Calculated properties

r²SCAN gives the (110) surface of Ta4W2Mo3 (space group I4/mmm) (remark: on (110), with the saddle 0.37 eV below the gas) a DFT-r2SCAN reaction barrier for H2O dissociation starting from the free molecule and clean surface of 0.00 eV.

r2SCAN+rVV10 gives CuTe2I (space group P21/c, no. 14) a magnetic moment of 0.00 μB/atom.

r²SCAN gives NbTaO4 (space group I41/a, no. 88) a ΔHf of -2.84 eV/atom.

r2SCAN+rVV10 gives Pb2TeS (space group R-3m, no. 166) a ΔHf of -0.56 eV/atom.

r2SCAN+rVV10 predicts that In4Au6K (space group P-6, no. 174) has a B0 of 85 GPa.

r²SCAN gives the (310) surface of Nb5Si3 (space group I4/mcm) a vacuum work function of 4.02 eV.

r²SCAN gives VScGe (space group I4/mmm, no. 139) a surface energy γ of the lowest-energy face in its most stable termination of 0.96 J m⁻² and a work function ϕ of the energetically favoured termination of the easiest-to-form crystal face of 3.08 eV.

GGA-PBEsol gives the Nb2TiB4(114) surface (space group Immm, no. 71) a vacuum work function of 3.84 eV.

r2SCAN+rVV10 predicts that MgPo (space group F-43m, no. 216) has a calculated electronic band gap of 1.74 eV.

GGA-PBEsol predicts that InCuTh (space group F-43m, no. 216) has a V/N of 23.8 Å^3/atom.

r²SCAN gives Ba3Ge2B6O16 (space group P-1) a mass density of 4.54 g/cm³, a formation energy ΔEcp relative to the most competing phases of -14 meV atom⁻¹ and an atomization energy per atom of 6.26 eV/atom.

DFT-LDA predicts that C40 CrSi2 (space group P6222) has a calculated electronic band gap of 0.32 eV. Experiment gives CrSi2 (P6222) a band gap of 0.4 eV (hexagonal C40, quoted from earlier experiments).